DFT results

[DFT-LDA] Hf2VSe6 [R-3]: volume = 21.4 Å³/atom
[MACE-MPA-0 (machine-learned potential)] monoclinic Sb₃As₅Te₆ [Pm, no. 6]: volume = 28.8 Å³/atom
[EAM (force field)] tetragonal Al₃NiCuPt₃ [I4mm, no. 107] (remark: doubtful: it relaxed to a cell whose proportions differ from the given one's by over 8%): volume = 14.3 Å³/atom
[HISS] tetragonal Ag₂Rh₄Sc₂B [I4/mmm, no. 139]: volume = 14.7 Å³/atom
[HSE06 hybrid DFT] MgScPd6 [P4/mmm]: volume = 15.6 Å³/atom
[DFT (PBEsol)] monoclinic ordered In₁.₅Al₀.₅NP [Pm, no. 6]: volume = 20.6 Å³/atom
[HISS] tetragonal SnLaO [P4/nmm, no. 129]: volume = 23.2 Å³/atom
[HSE06 hybrid DFT] trigonal Pb₆AgZnLa₁₀ [P3̄1m, no. 162]: volume = 32.5 Å³/atom
[rev-vdW-DF2] tetragonal NpOI [P4/nmm, no. 129]: volume = 23.9 Å³/atom [experiment: volume = 25.14 Å³/atom (diffraction)]
[PET-OMat-S (machine-learned potential)] cubic PdNa₂H₆ [Fm3̄m, no. 225]: volume = 10.9 Å³/atom
[PET-OMat-S+D3(BJ) (machine-learned potential)] tetragonal ordered Hg₀.₂Zn₀.₈S₀.₂Te₀.₈ [I4̄, no. 82]: volume = 27.3 Å³/atom
[HSE06 hybrid DFT] tetragonal MoK₂OF₅ [I4mm, no. 107]: volume = 17.5 Å³/atom
[HSE06 hybrid DFT] Pb2SeTe [Pmn21]: volume = 32.4 Å³/atom
[r2SCAN meta-GGA] tetragonal CuNa₅N₂ [I4/mmm, no. 139]: volume = 23.0 Å³/atom
[r2SCAN meta-GGA] trigonal PbSrTe₂ [P3̄1m, no. 162]: volume = 36.9 Å³/atom
[HSE06 hybrid DFT] monoclinic InCuTeS [Cc, no. 9]: volume = 25.8 Å³/atom